Calculated properties

Ta-Co-Rh-Ir compound Ta2Co4RhIr in P4/mmm / DFT-r2SCAN (remark: the magnetic order is undecided) / largest site-resolved magnetic moment 1.10 Bohr magnetons / saturation magnetisation μ_0M_s 0.38 T / unsigned degree of spin polarisation at E_F 69 % / magnetic energy difference ΔE = E_other − E_FM (lowest-energy other order) 2 meV per magnetic atom
aluminum phosphide in P42/mnm / DFT-HSE06 / E_f -0.67 eV atom⁻¹; vs lab value: AlP (F-43m): formation enthalpy -166.5 kJ/mol (single crystal, 298 K)
wurtzite InP in P63mc / DFT-r2SCAN / V/N 25.8 Å^3/atom; vs lab value: InP (F-43m): volume 25.27 Å³/atom (diffraction)
La3HfBi5 in P63/mcm / DFT-r2SCAN / magnetization M 0.00 μB/atom
lithium silver gallium fluoride (LiAgGaF6) in C2/c / DFT-r2SCAN / V/N 11.7 Å^3/atom
barium nickel silicide (BaNi4Si4) in I4/m / DFT-r2SCAN / ρ_calc 5.89 g cm⁻³ / atomization energy per atom 4.84 eV atom⁻¹ / DOS at the Fermi level 0.49 per eV per atom
Tl2MnF5·H2O in Cmcm / r2SCAN+U+rVV10 / calculated minimum direct energy gap 2.08 eV
sodium chromium selenide (NaCr3Se5) in Cm / DFT-PBE / largest site-resolved magnetic moment 2.89 Bohr magnetons / saturation magnetisation μ_0M_s 0.55 T / magnetic energy difference ΔE = E_other − E_FM (lowest-energy other order) 1 meV per magnetic atom
NdPb4Sb4 in P3m1 / r2SCAN+rVV10 / ρ_calc 8.22 g cm⁻³ / energy above the convex hull of competing phases 47 meV atom⁻¹ / DOS at the Fermi level 0.34 per eV per atom
CoMnF6 in R-3 / DFT-r2SCAN / calculated minimum direct energy gap 0.94 eV
sodium lithium sulfide (NaLiS) in F-43m / r2SCANh / magnetization M 0.00 μB/atom
Sr5CaAl2O8F2 in Fmm2 / DFT-r2SCAN / electronic dielectric permittivity ε_el (r2SCAN meta-GGA) 3.20
CNSBr in P21 / r2SCAN+D4 / magnetization M 0.00 μB/atom
potassium sodium oxide (K3NaO2) in P42/mcm / DFT-HSE06 / calculated VBM–CBM gap 3.09 eV
Al2SiO2N2 in P21/m / DFT-PBE / calculated VBM–CBM gap 3.38 eV; vs lab value: Al2SiO2N2 (beta-sialon, P63/m): band gap 5.0 eV (ceramic)
brown phase BaNd2CuO5 / DFT-r2SCAN / V/N 14.6 Å^3/atom; vs lab value: volume 14.49 Å³/atom (diffraction)
CuGaGeS4 in I-4 / DFT-r2SCAN / shear modulus G 34 GPa / E 83 GPa
cesium beryllium sulfide (Cs2BeS2) in Ibam / DFT-r2SCAN / V/N 29.7 Å^3/atom
yttrium manganese silicide (YMnSi) in I4/mmm / DFT-r2SCAN / V/N 19.5 Å^3/atom
PSBr7 in C2/m / r2SCAN+D4 / calculated minimum direct energy gap 1.45 eV
CrOCl in Pmmn / r2SCAN+U+rVV10 (remark: the magnetic order is undecided) / largest site-resolved magnetic moment 2.46 Bohr magnetons / saturation magnetisation μ_0M_s 0.74 T / magnetic energy difference ΔE = E_other − E_FM (lowest-energy other order) 0.0 meV per magnetic atom
cesium potassium zinc arsenide (Cs2KZn3As3) in P-62m / DFT-HSE06 / calculated minimum direct energy gap 1.18 eV
potassium hexafluorotantalate in P312 / r2SCAN0 / calculated VBM–CBM gap 10.19 eV
CuFeO(PO4) in C2/c / DFT-r2SCAN / magnetic energy difference ΔE = E_other − E_FM (lowest-energy other order) -83.5 meV per magnetic atom